According to HSE06+D3, dicalcium cuprate (Immm, No. 71) has a volume of 12.0 A^3/atom. Measurements on Ca2CuO3 (Immm) find a volume of 12.56 Å³/atom (diffraction).
According to r2SCAN meta-GGA, BaAu2H8 (I4/mmm, No. 139) has a volume of 15.0 A^3/atom.
At the r2SCAN meta-GGA level, thallium cadmium triiodide (Pnma, No. 62) shows a volume of 37.6 A^3/atom.
According to r2SCAN+U, weberite Na2NiInF7 has a volume of 12.7 A^3/atom.
According to rev-vdW-DF2, zirconium nitride fluoride (Pmmn, No. 59) has a volume of 13.0 A^3/atom.
At the r2SCAN meta-GGA level, CoPd2Te2 (Ibam) shows a volume of 18.3 A^3/atom.
At the r2SCAN meta-GGA level, Ti2Si (I4/mcm, No. 140) shows a volume of 15.4 A^3/atom.
At the DFT (PBE) level, LaBiOS2 (C2/m, No. 12) (nonmagnetic calculation) shows a volume of 23.6 A^3/atom.
According to r2SCAN meta-GGA, HfPdAl (P63/mmc, No. 194) has a volume of 17.0 A^3/atom.
According to r2SCAN+rVV10, TlAg2I3 (P-4m2, No. 115) has a volume of 35.1 A^3/atom.
According to r2SCAN meta-GGA, YNi4P2 (P42/mnm) has a volume of 12.7 A^3/atom.
At the r2SCAN+rVV10 level, marcasite-type ruthenium diphosphide shows a volume of 14.5 A^3/atom. Experimentally, it has a volume of 14.42 Å³/atom (diffraction).
According to r2SCAN meta-GGA, LaPt2Al (I41/amd, No. 141) has a volume of 20.6 A^3/atom.
According to r2SCAN meta-GGA, Mn4Ni3Pt (P4/mmm, No. 123) has a volume of 13.1 A^3/atom.
At the r2SCAN meta-GGA level, Cs3Mo3Se4 (P63/m, No. 176) shows a volume of 38.1 A^3/atom.
According to r2SCAN meta-GGA, LuAu2Cd (Fm-3m) has a volume of 20.0 A^3/atom.
At the HSE06 hybrid DFT level, yttrium fluoride (P63/mmc, No. 194) shows a volume of 11.6 A^3/atom. Experiment gives YF3 (Pnma) a volume of 11.95 Å³/atom (diffraction).
At the r2SCAN meta-GGA level, CdNbO3 (R-3c, No. 167) (nonmagnetic calculation) shows a volume of 12.1 A^3/atom.
According to r2SCAN meta-GGA, KSbN2 (R-3m, No. 166) has a volume of 14.4 A^3/atom.
According to r2SCAN meta-GGA, Al2SiO2N2 (Cmc21, No. 36) has a volume of 11.9 A^3/atom.
At the r2SCAN meta-GGA level, NaPtSb (P213, No. 198) shows a volume of 25.9 A^3/atom.
At the r2SCANh level, RbScSe2 (R-3m) shows a volume of 27.5 A^3/atom.
At the r2SCAN meta-GGA level, La2Ir5B2 (R-3m) shows a volume of 15.7 A^3/atom.
At the r2SCAN meta-GGA level, calcium metaborate (Ama2, No. 40) shows a volume of 9.0 A^3/atom. When CaB2O4 (Pccn) is measured, the volume is 10.35 Å³/atom (diffraction).